Computed values

Crystal; Space group; observed; Theory; Result
BaBeP2O7; C2, #5; -; r2SCAN meta-GGA; "mass per unit volume 3.81 g cm⁻³; signed distance to the hull of all other phases (positive above) 25 meV per atom; cohesive energy per atom 5.78 eV atom⁻¹"
Cu3Mo2Cl9; R32, #155; -; r²SCAN+rVV10; computed min. direct gap 1.80 eV
calcium metagermanate perovskite; Pnma, #62; -; r2SCAN meta-GGA; magnetization M 0.00 μB/atom
KCrTe2; R-3m, #166; -; r2SCAN meta-GGA; "maximum magnetic moment on an individual atom 3.26 μB; saturation magnetic polarisation Js 0.29 T; energy by which FM order is favored over the best competing order 0.0 meV per magnetic atom"
RbYS2; P-6m2; -; HSE06 hybrid DFT; magnetization M 0.00 μB/atom
aluminum oxyhydroxide; Pmn2_1, #31; -; r²SCAN+U; magnetization M 0.00 μB/atom
Zn2Mn3RuO8; P-1, #2; -; r2SCAN meta-GGA; "mass per unit volume 5.79 g cm⁻³; signed distance to the hull of all other phases (positive above) 54 meV per atom; cohesive energy per atom 4.73 eV atom⁻¹"
rhodium vanadate; P-1, #2; -; r2SCAN meta-GGA; magnetization M 0.00 μB/atom
Si2O3F2; Fdd2, #43; -; DFT (PBE); V/N 17.1 Å^3/atom
ScRuZn; Cmcm, #63; -; r2SCAN meta-GGA; V/N 16.1 Å^3/atom
CsRbAu2O2; Immm, #71; -; HSE06 hybrid DFT; computed E_gap 2.64 eV
Li2MgS2; R3m, #160; -; r²SCANh; formation energy -1.57 eV atom⁻¹
Li4H(NH2)3; P1, #1; -; HSE06 hybrid DFT; "ε∞ 2.56; frequency of the lowest Γ-point optical mode 166 cm-1; highest Γ-point phonon frequency including LO–TO splitting 3548 cm-1"
Pr4Co3O10; I4/mmm, #139; -; r²SCAN+U; "mass per unit volume 7.33 g cm⁻³; signed distance to the hull of all other phases (positive above) 34 meV per atom; N(EF) 0.06 per eV per atom"
LaCo2Al2; I4/mmm; -; r2SCAN meta-GGA; "maximum magnetic moment on an individual atom 1.21 μB; saturation magnetic polarisation Js 0.00 T; absolute spin polarisation at the Fermi level 0.0 %; energy by which FM order is favored over the best competing order -52.7 meV per magnetic atom"
NaTcO(PO4); Pnma; -; r2SCAN meta-GGA; magnetization M 0.00 μB/atom
thallium bismuth selenide; R3m, #160; -; r²SCAN+rVV10; V/N 29.7 Å^3/atom
ErPtIn; P-62m, #189; volume = 20.89 Å³/atom (diffraction); DFT (PBE); V/N 21.6 Å^3/atom
MnSeS; F-43m; -; r²SCAN+rVV10; "mass per unit volume 4.71 g cm⁻³; signed distance to the hull of all other phases (positive above) 1 meV per atom; cohesive energy per atom 3.82 eV atom⁻¹"
MoRe2B; Cmcm, #63; -; r2SCAN meta-GGA; formation energy -0.28 eV atom⁻¹
CaCeF6; Fm-3m; CaCeF6 (hexagonal): density = 5.01 g/cm³ (X-ray density); r2SCAN meta-GGA; "mass per unit volume 2.83 g cm⁻³; signed distance to the hull of all other phases (positive above) 49 meV per atom; cohesive energy per atom 5.45 eV atom⁻¹"
CsCa2Br5; I4/mcm, #140; -; r2SCAN meta-GGA; magnetization M 0.00 μB/atom
Tl4ZnTe3; Iba2, #45; -; HSE06 hybrid DFT; computed E_gap 0.79 eV
CsPr2CuTe4; Cmcm, #63; -; DFT (PBE); V/N 36.2 Å^3/atom